YCo3B2 (P6/mmm), at 5 GPa by HSEsol -> volume per atom 10.1 Å^3/atom [experimental value: YCo3B2 (P6/mmm) at ambient pressure: volume 11.11 Å³/atom (diffraction)]